rocksalt HfC, shear strain of +3.38% between the [001] and [110] directions; DFT-PBE; near-Fermi-level density of states (DOS, window half-width ≈ 0.2 eV) 0.142 states/eV per atom
Cu2AgSn (Fm-3m), +1.5% biaxial strain in the (001) plane; DFT-r2SCAN; near-Fermi-level density of states (DOS, window half-width ≈ 0.2 eV) 0.210 states/eV per atom; average Fermi velocity 12.75 10⁵ m/s; strain energy per atom 1.463 meV atom⁻¹; mean in-plane normal stress in the tension-positive convention 0.527 GPa
Cd2InSbO2 (I4/mmm); DFT-PBEsol; near-Fermi-level density of states (DOS, window half-width ≈ 0.2 eV) 0.138 states/eV per atom
Mn2Co3Au3 (P-4m2, No. 115); DFT-PBEsol; near-Fermi-level density of states (DOS, window half-width ≈ 0.2 eV) 0.816 states/eV per atom; spin polarization near the Fermi level -47.76 %; highest spin moment of any atom 3.672 Bohr magnetons
WC-type NbN; DFT-PBE; near-Fermi-level density of states (DOS, window half-width ≈ 0.2 eV) 0.114 states/eV per atom; orientationally averaged unscreened plasma frequency 1.528 eV; unscreened plasma energy in the basal plane 1.616 eV; unscreened plasma frequency along c 1.332 eV; ρ_0λ averaged over transport directions 63.77 10⁻¹⁶ Ω m²; bulk resistivity × MFP, basal plane 57.52 10⁻¹⁶ Ω m² [experimental value: NbN (Fm-3m): plasma energy 7.17 eV (film, 295 K, Drude-Lorentz fit to published optical spectra), plasma energy 9.15 eV (film, Drude-Lorentz fit to a published dielectric function)]
RuNi2Ge (Fm-3m, No. 225); DFT-PBE; near-Fermi-level density of states (DOS, window half-width ≈ 0.2 eV) 1.327 states/eV per atom; average Fermi velocity 1.690 10⁵ m/s
Ti2Nb2VN5 (I4mm, No. 107), +1% biaxial strain parallel to (100); DFT-PBEsol; near-Fermi-level density of states (DOS, window half-width ≈ 0.2 eV) 0.517 states/eV per atom; mean in-plane normal stress in the tension-positive convention 4.943 GPa
NaMgNdHg (F-43m, No. 216), -1% [001] uniaxial strain; DFT-r2SCAN (remark: not the ground state); near-Fermi-level density of states (DOS, window half-width ≈ 0.2 eV) 1.669 states/eV per atom; average Fermi velocity 1.877 10⁵ m/s; spin polarization near the Fermi level 44.47 %; highest spin moment of any atom 3.265 Bohr magnetons; strain energy per atom -4.595 meV atom⁻¹; axial stress under uniaxial loading (tensile positive) -0.048 GPa
Ge2SbGaTe5 (P3m1, No. 156), -0.8% biaxial strain parallel to (0001); rev-vdW-DF2; near-Fermi-level density of states (DOS, window half-width ≈ 0.2 eV) 0.319 states/eV per atom; strain energy per atom 0.854 meV atom⁻¹; mean in-plane normal stress in the tension-positive convention -0.559 GPa
rocksalt VN; PBEsol+SOC; near-Fermi-level density of states (DOS, window half-width ≈ 0.2 eV) 0.865 states/eV per atom; average Fermi velocity 4.306 10⁵ m/s
MnFe3 (P4/mmm, No. 123), +3% biaxial strain parallel to (100); DFT-PBEsol; near-Fermi-level density of states (DOS, window half-width ≈ 0.2 eV) 0.991 states/eV per atom; average Fermi velocity 2.619 10⁵ m/s; spin polarization near the Fermi level 40.02 %; highest spin moment of any atom 2.370 Bohr magnetons; strain energy per atom 17.14 meV atom⁻¹; mean in-plane normal stress in the tension-positive convention 8.314 GPa
Zr4C3N (Pm-3m, No. 221), fixed Ti4C3N cell; DFT (LDA) (remark: doubtful); near-Fermi-level density of states (DOS, window half-width ≈ 0.2 eV) 0.163 states/eV per atom
Sr2TiNbO6 (P4/mmm, No. 123), -1.2% biaxial strain parallel to (110); DFT-PBEsol; near-Fermi-level density of states (DOS, window half-width ≈ 0.2 eV) 0.203 states/eV per atom; strain energy per atom 4.979 meV atom⁻¹; mean in-plane normal stress in the tension-positive convention -5.158 GPa
AgBPb (P63/mmc); rSCAN; near-Fermi-level density of states (DOS, window half-width ≈ 0.2 eV) 0.188 states/eV per atom
1H-CaAlSi, +1% biaxial strain parallel to (0001); PW91; near-Fermi-level density of states (DOS, window half-width ≈ 0.2 eV) 0.347 states/eV per atom; average Fermi velocity 6.532 10⁵ m/s
Ru3Ir (Pmm2), +1.5% biaxial strain in the (001) plane; DFT-PBEsol; near-Fermi-level density of states (DOS, window half-width ≈ 0.2 eV) 0.882 states/eV per atom
hcp Cu (P63/mmc); revPBE; near-Fermi-level density of states (DOS, window half-width ≈ 0.2 eV) 0.328 states/eV per atom; average Fermi velocity 9.741 10⁵ m/s
Ga2CGe (P63/mmc, No. 194); DFT-PBE; near-Fermi-level density of states (DOS, window half-width ≈ 0.2 eV) 0.222 states/eV per atom
SrCaFe2O6 (P4/mmm, No. 123); PBEsol+U; near-Fermi-level density of states (DOS, window half-width ≈ 0.2 eV) 0.201 states/eV per atom; spin polarization near the Fermi level 28.83 %; highest spin moment of any atom 3.731 Bohr magnetons
Cr2HF (P-4m2, No. 115), under 6 GPa; DFT-r2SCAN (remark: not the ground state); near-Fermi-level density of states (DOS, window half-width ≈ 0.2 eV) 0.657 states/eV per atom; spin polarization near the Fermi level 55.31 %; highest spin moment of any atom 2.686 Bohr magnetons
WN (P-6m2, No. 187), fixed WC cell; rSCAN; near-Fermi-level density of states (DOS, window half-width ≈ 0.2 eV) 0.503 states/eV per atom; average Fermi velocity 7.019 10⁵ m/s
WCrO6 (P4/mmm, No. 123); DFT-PBE; near-Fermi-level density of states (DOS, window half-width ≈ 0.2 eV) 0.503 states/eV per atom
Ti2GaAl (Cmmm), +1.5% uniaxial strain along [010]; DFT-PBEsol; near-Fermi-level density of states (DOS, window half-width ≈ 0.2 eV) 0.850 states/eV per atom; average Fermi velocity 3.215 10⁵ m/s; strain energy per atom 1.304 meV atom⁻¹; axial stress under uniaxial loading (tensile positive) 1.836 GPa
Mn2HgCd (Fm-3m, No. 225), -1.2% [111] uniaxial strain; DFT-PBE; near-Fermi-level density of states (DOS, window half-width ≈ 0.2 eV) 0.573 states/eV per atom; average Fermi velocity 4.070 10⁵ m/s; highest spin moment of any atom 3.751 Bohr magnetons; strain energy per atom 1.378 meV atom⁻¹; axial stress under uniaxial loading (tensile positive) -1.982 GPa